1. Si$_{4}$TaW (#123): r2SCAN+rVV10 magnetization M 0.00 μB/atom
2. N$_{8}$ScZr$_{6}$ (#225): r2SCAN, for the best-conducting or the mean polarisation lowest plasmon energy (best-conducting or mean polarization) 1.77 eV
3. F$_{6}$FeNi$_{2}$ (#60): r2SCAN+U magnetization M 0.00 μB/atom
4. Fe$_{2}$RuSe$_{3}$Te$_{3}$ (#19), (010) facet, no spin: r2SCAN+rVV10 E$_{surf}$ 1.10 J m-2
5. beta″-Al$_{3}$Mg: r2SCAN meta-GGA calculated density 2.54 g/cm3, decomposition energy (negative if stable) 17 meV/atom, cohesive energy per atom 3.12 eV/atom, DOS(E$_{F}$) 0.33 per eV per atom
6. MgSb2O4 (P42/mbc): r2SCAN+rVV10 cell volume per atom 15.1 Å³ per atom
7. BReRu (#65), (110) facet: r2SCAN meta-GGA E$_{surf}$ 0.72 J m-2
8. NbNi$_{4}$Zn (#216): r2SCAN meta-GGA avg. imaginary dielectric constant from band-to-band transitions (800–2500 nm) 61.1, average 700–1350 nm optical absorption per particle volume for a small spherical nanoparticle in water 3.8 μm² per μm³, average 400–700 nm optical absorption per particle volume for a small spherical nanoparticle in water 12.6 μm² per μm³
9. C$_{6}$HfZr$_{5}$ (#12): r2SCAN meta-GGA calculated density 7.54 g/cm3, decomposition energy (negative if stable) 2 meV/atom, cohesive energy per atom 7.72 eV/atom, DOS(E$_{F}$) 0.13 per eV per atom
10. Al$_{5}$GaY$_{2}$ (#123), spin-orbit: if heavy: r2SCAN meta-GGA ρ(300 K) for 8 nm × 8 nm wire (r2SCAN, SOC-corrected where applicable) 30.8 micro-ohm cm
11. La2Ti2O7 (P21), temperature: 300: HSE06 hybrid DFT c-axis κ$_{l}$ at T = 300 K obtained by solving the BTE at the HSE06 level 1.08 W/m-K
12. BaGa$_{2}$Mg$_{2}$N$_{4}$ (#8): HSE06 hybrid DFT calculated smallest direct band-gap energy E$_{g}$,dir 3.19 eV, calculated density 5.29 g/cm3, decomposition energy (negative if stable) -20 meV/atom
13. LaCo4Sn3Sb9 (P1): strained cells' stresses (r2SCAN+rVV10) longitudinal elastic modulus (AMSET input) 185 GPa
14. K4RuGe (P4/nmm): r2SCAN meta-GGA cell volume per atom 51.9 Å³ per atom
15. KO$_{9}$Sr$_{2}$Ta$_{3}$ (#164): r2SCAN meta-GGA smallest eigenvalue of the plasma frequency tensor 3.98 eV, plasma frequency anisotropy ω$_{p}$,mid/ω$_{p}$,max along the principal axes 1, total solar absorptance of a smooth, flat surface 37 %, daylight transmittance at a film thickness of 10 nm 98 %, plasmonic FOM (−Re ε/Im ε) at 633 nm 3.91, reflectance at 633 nm 78 %
16. Tl4SiS4 (Cc): HSEsol ΔE$_{f}$ -0.56 eV/atom
17. SrAl4 (I4/mmm): r2SCAN meta-GGA shear modulus 33 GPa, Young modulus 82 GPa
18. C$_{3}$Cd$_{4}$Ti$_{5}$ (#166): DFT (PBEsol) phonon-limited resistivity along the most conductive direction at 300 K 11.78 micro-ohm cm, maximum-to-minimum directional resistivity ratio 4.74, phonon contribution to the electrical resistivity at 77 K (Ziman formula) 2.34 micro-ohm cm, phonon-limited temperature coefficient of resistivity α (300 K) 0.397 % per K, Drude relaxation time at 300 K 17.8 fs, PBEsol plasma energy 4.14 eV
19. RbNaMo2O4 (P2/m): r2SCAN+U cell volume per atom 13.7 Å³ per atom
20. PbSnS2 (Pmn21): r2SCAN+rVV10 magnetization M 0.00 μB/atom
21. Co$_{3}$Fe$_{8}$Pt (#139), (107) facet: r2SCAN meta-GGA E$_{surf}$ 2.65 J m-2
22. CsAgSiTe3 (C2/m): r2SCAN+rVV10 incompressibility 12 GPa
23. CuKO (#63): r2SCAN+U calculated density 3.10 g/cm3 [experimental value: CuKO (KAgO type, I-4m2): density = 3.27 g/cm³ (directly measured density)]
24. Ac$_{2}$O$_{3}$ (actinium oxide) (#12): r2SCAN meta-GGA cell volume per atom 18.5 Å³ per atom [experimental value: Ac2O3 (P-3m1): volume = 18.16 Å³/atom (diffraction)]